Computed values

Within DFT (LDA), Ba2BiI (R-3m, #166) is found to have a calculated widest gap near the Fermi level of 0.885 eV and a calculated gap between filled and empty levels of 0.885 eV.

A V_Br⁰ center (site 3 of 3) in ZrIBr2 (Amm2, #38) (calculated in a cell of 32 atoms) was studied in HSE06+D3(BJ), where its calculated widest gap near the Fermi level equals 0.203 eV and its calculated gap between filled and empty levels equals 0.000 eV.

SrVCoP2 (I-4m2, #119) was studied in DFT-PBEsol, where its magnetic moment equals 0.09 μB per atom.

Within WC, a (010)-oriented surface of TaNb2Mo3 (Amm2, #38) (slab thickness = 8.0 Å) is found to have a density of states within about 0.2 eV of the Fermi level of 1.011 states/eV per atom.

A (10-10)-oriented surface of Hf2GaN (P63/mmc, #194) (slab thickness = 5.5 Å) was studied in DFT-HSE06, where its calculated band gap equals 0.00 eV.

Within DFT (LDA), a Cl_Te center (site 1 of 4) in ZrSeTe (Cm, #8) (1-in-12 replacement) is found to have a density of states within about 0.4 eV of the Fermi level of 0.308 states/eV per atom.

An As_Se center (next to 6 Sn) in SrSn2Se3 (P-3m1, #164) (1-in-12 replacement) was studied in optPBE-vdW (remark: doubtful: the moment doesn't fit the electron count, so bands are partly filled on this k-mesh), where its net spin moment of the cell equals 0.596 μB and its largest spin moment on one atom equals 0.066 μB.

A (0001)-oriented surface of elemental manganese (Mn) (R-3m, #166) (slab thickness = 9.9 Å) was studied in DFT-r2SCAN, where its density of states within about 0.2 eV of the Fermi level equals 1.212 states/eV per atom.

As measured, WN (P-6m2) has a volume of 10.23 Å³/atom (diffraction). delta-tungsten mononitride was studied in DFT-PBEsol, where its volume equals 10.1 Å³ per atom.

The (11-20) surface of SrPdF6 (R-3m) (14.5 Å film) was studied in optB88-vdW, where its calculated smallest direct gap equals 2.025 eV.

A (110)-oriented surface of cadmium carbodiimide (CdCN2) (I-42d, #122) (slab thickness = 6.9 Å) was studied in WC, where its surface energy equals 0.29 J/m².

Within DFT-PBEsol, a (110)-oriented surface of La4YGa5 (P4/mmm, #123) (slab thickness = 5.2 Å) is found to have a work function of 2.86 eV.

Within DFT-HSE06, a (100)-oriented surface of VPtB (Cmcm, #63) (slab thickness = 9.3 Å) is found to have a density of states within about 0.2 eV of the Fermi level of 0.461 states/eV per atom.

A Cr_Fe center in L21 Co2FeSi (1-in-8 replacement) was studied in rev-vdW-DF2, where its density of states within about 0.4 eV of the Fermi level equals 1.077 states/eV per atom, its spin polarisation near the Fermi level equals -59.76 %, its net spin moment of the cell equals 41.73 μB and its largest spin moment on one atom equals 2.689 μB.

Within DFT-r2SCAN, a Cd_Al center (site 2 of 3) in Al3B2P5 (R3m, #160) (1-in-9 replacement) is found to have a lattice constant a of 3.594 Å, a lattice constant c of 45.86 Å, a mean distance from the doped site to its 4 nearest neighbours of 2.447 Å and a change in volume per atom of 0.896 %.

Within DFT-HSE06, In6Ga2P2As5Te (P3m1, #156) (far configuration) (remark: doubtful: it includes the strain energy of another functional's geometry) is found to have an interaction energy of the pair (negative for attraction) of 0.225 eV.

Si substituting for Ge in YAlGeO5 (Pbam) (1 in 4) was studied in DFT-r2SCAN, where its calculated widest gap near the Fermi level equals 5.019 eV and its calculated gap between filled and empty levels equals 5.019 eV.

Within DFT-r2SCAN, a (10-10)-oriented surface of Pt3SeTe5 (P31m, #157) (slab thickness = 12.1 Å) is found to have a surface energy of 0.82 J/m².

Within r2SCAN+rVV10, Pt3Cu4Sn (P-1) is found to have a density of states within about 0.4 eV of the Fermi level of 0.325 states/eV per atom.

Within DFT-PBEsol, Se substituting for S (next to 4 Ba and 2 La) in Ba5La3S8 (R-3m) (1 in 16) is found to have a density of states within about 0.4 eV of the Fermi level of 0.340 states/eV per atom.

ZrTiB4 (P6/mmm) was studied in PBEsol+DMFT, where its largest lasting moment of a d shell in the paramagnet equals 0.034 μB and its largest instantaneous moment of a d shell equals 1.545 μB.

Within DFT (LDA), a (100)-oriented surface of bismuth oxysulphide (Bi2O2S) (Pnnm, #58) (slab thickness = 5.7 Å) is found to have an electron affinity of 4.26 eV.

Cl substituting for P in EuPdP (P63/mmc) (1 in 8) was studied in DFT-PBEsol, where its density of states within about 0.4 eV of the Fermi level equals 2.520 states/eV per atom, its spin polarisation near the Fermi level equals 88.37 %, its net spin moment of the cell equals 53.15 μB and its largest spin moment on one atom equals 6.657 μB.

A V_Sr⁰ center in SrZrN2 (R-3m, #166) (52-atom supercell, referenced to the pure elements) was studied in WC (remark: doubtful: it includes the strain energy of another functional's geometry), where its formation energy equals 4.51 eV.

V3IrRh (Cmmm, #65) was studied in DFT-PBEsol, where its formation energy equals -0.28 eV per atom.

Within DD-RSH-CAM, Li3Al2GaO6 (Cm, #8) is found to have a calculated band gap of 5.28 eV.

Within OFR2, As2OS2 (P1, #1) is found to have a hole mass (harmonic mean over directions) of 0.718 m_e.

Within DFT-r2SCAN, a Cl_S center (site 4 of 4) in In3GaS4Te2 (Cm, #8) (1-in-12 replacement) is found to have a substitution energy of 0.03 eV.

Within DFT-PBEsol, a (010)-oriented surface of Ba6NO3F2 (C2/m, #12) (slab thickness = 5.9 Å) is found to have a density of states within about 0.2 eV of the Fermi level of 0.369 states/eV per atom.

A Fe_V center in TiAl3-type VPd3 (1-in-8 replacement) was studied in DFT-r2SCAN (remark: doubtful), where its net spin moment of the cell equals 12.23 μB.

Within DFT-HSE06, K substituting for Sr (site 2 of 2) in Sr3ScTa2O9 (P-3m1) (1 in 6) is found to have a substitution energy of 0.35 eV.

Within DFT-r2SCAN, a (100)-oriented surface of LaCo2AsN (Cmcm, #63) (slab thickness = 7.5 Å) is found to have a surface energy of 1.52 J/m².